GW (G0W0 from PBE) gives ε-iron monosilicide in P213 (+1% biaxial strain in the (111) plane) (remark: doubtful: the k-points may have missed a band edge, or a crossing of bands) a calculated bandgap of 0.2 eV. Experiment gives unstrained FeSi (B20, P213) a band gap of 0.06 eV (approximate value).
GFN1-xTB (tight binding) gives zinc-blende indium(III) arsenide (-1% biaxial strain in the (001) plane) an average volume per atom of 28 Å3/atom. Experiment gives unstrained InAs (F-43m) a volume of 27.79 Å³/atom (diffraction).
LDA gives ZrSiGe2 in R3m a formation energy per atom of 0.3 eV/atom.
r2SCAN predicts that scandium yttrium oxide (ScYO3) in R32 (remark: doubtful) has a directionally averaged hole effective mass (harmonic mean) of 1.935 m_e.
PBEsol gives a two-dimensional structure of VMoSeTe3 a unit cell dimension a of 3.419 Å, a cell length b of 5.965 Å, a mean NN distance of 2.588 Å, a distance between the outermost atomic planes of 3.645 Å, a shortest bond length from V to its first coordination sphere of 2.471 Å and a longest V bond length in the first coordination shell of 2.687 Å.
PBEsol predicts that L11 NiCu (+1% biaxial strain in the (0001) plane) has a unit cell dimension a of 2.498 Å, a c lattice constant of 12.12 Å, a ρ_calc of 9.296 g cm⁻³, a mean NN distance of 2.482 Å, a shortest bond length from Cu to its first coordination sphere of 2.482 Å and a longest Cu bond length in the first coordination shell of 2.498 Å.
PBE+D3(BJ) gives Sn9Si in R3m (remark: doubtful) a N(E) within ~0.2 eV of EF of 0.069 states/eV per atom.
PBE gives CdV2O6 (cadmium metavanadate) in C2/m (on the lattice of ZnV2O6) a directionally averaged hole effective mass (harmonic mean) of 2.151 m_e.
PET-OMat-S (machine-learned potential) gives cadmium mercury zinc sulfide (Cd2HgZnS4) in Cm an average volume per atom of 23 Å3/atom.
AM05 predicts that lithium tin molybdenum oxide (Li2SnMoO6) in R3 has a formation energy per atom of -1.9 eV/atom.
PBEsol gives a two-dimensional structure of MgI2 (magnesium iodide) an ionisation energy of 6.4 eV.
PBEsol gives BIn2N3 in P3m1 an average volume per atom of 12 Å3/atom.